1. MnP2SnS6 [C2], two-dimensional (2D) nanosheet, 1-layer slab: rev-vdW-DF2 cleavage energy 0.3 J/m^2
2. ZrTiGe2 [R-3m], (11-20) surface, 7.6 Å film: GGA-PBE avg. NN distance r_NN 2.592 Å, vertical distance between the film's topmost and bottommost nuclei 6.278 Å, minimum interatomic distance 2.499 Å
3. Pb4SnSe5 [R-3m], (010) surface, 8.6 Å film: HSE06 calculated bandgap energy 1.3 eV
4. β-MgCl2 [P-3m1], Ga substituting for Mg, 1 in 9: PBE+D3(BJ) substitutional energy 3.7 eV
5. rocksalt magnesium selenide [Fm-3m], I_Se defect, 1 in every 27 substituted: AM05 calculated width of the largest electronic gap close to E_F 1.722 eV, calculated highest occupied to lowest unoccupied eigenvalue gap 0.000 eV [experiment: undoped MgSe (zinc blende, F-43m): band gap 4.05 eV (300 K)]
6. ordered AlP0.5As0.5 [P3m1]: SevenNet-0 (machine-learned potential) atomic volume 22 Å³/atom
7. FeNiB2 [Pmn21], (100) surface, 6.1 Å film: RPBE (remark: doubtful: it includes the strain energy of another functional's geometry) surface formation energy 2.7 J/m^2
8. Fe9MnTi2N3 [P-3m1]: MACE-MPA-0 (machine-learned potential) atomic volume 11 Å³/atom
9. WReS4 [Pm], two-dimensional (2D) nanosheet, 1-layer slab: PBE+D3(BJ) electron work function 4.3 eV
10. Ge3Si3N8 [P31c], neutral N vacancy (next to 3 Si), 28-atom cell: GGA-PBE average nearest-neighbor outward relaxation at the defect site -0.051 Å, greatest distance moved by any host atom 0.059 Å
11. brookite (titania), (010) facet, thickness t = 4.6 Å: optB88-vdW E_vac − E_CBM 4.8 eV [experiment: TiO2 (phase not stated): electron affinity 4.1 eV (from conduction band minimum versus vacuum)]
12. AlIn2Sb3 [I-4m2]: PET-OMat-S (machine-learned potential) formation energy per atom -0.1 eV atom⁻¹
13. LAO [I4/mcm], (100) facet, thickness t = 10.8 Å: WC calculated direct gap E_g,dir 3.684 eV [experiment: bulk LaAlO3 (R-3c): band gap 5.6 eV (single crystal, optical measurement)]
14. CsNaCl2 [R-3m], (11-20) surface, 6.7 Å film: GGA-PBE avg. NN distance r_NN 2.944 Å, vertical distance between the film's topmost and bottommost nuclei 5.102 Å, minimum interatomic distance 2.737 Å
15. ZrTiBr3Cl3 [P31m], neutral Ti interstitial, 24-atom cell, from the pure elements: PBE+D3(BJ) formation enthalpy 1.0 eV
16. CuCaP [P63/mmc], Cd_Cu defect, 25% Cd-doped: WC density of states N(E) averaged over approximately E_F ± 0.4 eV 0.254 states/eV per atom
17. orthorhombic TiNiSi [Pnma], (100) surface, 6.1 Å film: GGA-PBE density of states N(E) averaged over approximately E_F ± 0.2 eV 0.765 states/eV per atom
18. FeMn [Pm-3m], (110) facet, thickness t = 9.7 Å: MACE-MPA-0 (machine-learned potential) surface formation energy 2.5 J/m^2
19. CuPt-ordered In0.5Al0.5P, (11-20) facet, thickness t = 4.0 Å: GGA-PBE calculated bandgap energy 2.1 eV [experiment: In0.5Al0.5P (alloy, F-43m): smallest direct gap 2.69 eV (film, 5 K)]
20. VTiI6 [P-31m], neutral Va_I defect, calculated in a cell of 24 atoms: PBE+D3(BJ) average nearest-neighbor outward relaxation at the defect site 0.359 Å, greatest distance moved by any host atom 0.490 Å
21. ordered HfSn0.5Si0.5O4 [Cmm2], neutral v_O defect (site 2 of 4), 24-atom supercell, referenced to the pure elements: WC (remark: doubtful: it includes the strain energy of another functional's geometry) formation enthalpy 4.7 eV
22. ThCr2Si2-type Rh2BaAs2 [I4/mmm], (101) facet, thickness t = 3.8 Å: r²SCAN electron work function 4.3 eV
23. ordered WS1.5Se0.5 [P3m1], Ta_W defect (next to 3 S and 3 Se), 1 in every 8 substituted: PBE+D3(BJ) (remark: doubtful) M_tot per cell 0.142 μ_B, maximum site-projected spin moment 0.022 μ_B
24. ordered In0.8Ga0.2As [Imm2], (100) facet, thickness t = 6.5 Å: GGA-PBE avg. NN distance r_NN 2.599 Å, vertical distance between the film's topmost and bottommost nuclei 4.902 Å, minimum interatomic distance 2.461 Å
25. ordered Ta0.5Nb0.5WSe4 [Pmm2], neutral Nb_W defect (site 1 of 2), calculated in a cell of 24 atoms: rSCAN (remark: doubtful) density of states N(E) averaged over approximately E_F ± 0.4 eV 0.486 states/eV per atom
26. orthorhombic cesium lead tribromide, (010) facet, thickness t = 6.8 Å: GGA-PBEsol surface formation energy 0.2 J/m^2
27. ordered GaSe0.875S0.125, two-dimensional (2D) nanosheet: PBE+D3 E_vac − E_CBM 3.6 eV
28. ordered Al0.25Ga0.75P0.25Sb0.75 [Pm]: PET-OMAD-S (machine-learned potential) formation energy per atom -0.2 eV atom⁻¹
29. ordered In0.5Ga0.5AlO3 [Cm]: HSE06@PBE calculated width of the largest electronic gap close to E_F 4.495 eV, calculated highest occupied to lowest unoccupied eigenvalue gap 4.495 eV
30. TiSnO4 [I41md], (110) facet, thickness t = 4.7 Å: rVV10 E_vac − E_VBM 8.2 eV
31. HgAgTeI [Pmma]: GGA-PBEsol (remark: doubtful) reciprocal of the direction-averaged inverse hole effective mass 1.025 m_e
32. Pt2PdTiSi3Ge [Pm]: GGA-PBEsol atomic volume 15 Å³/atom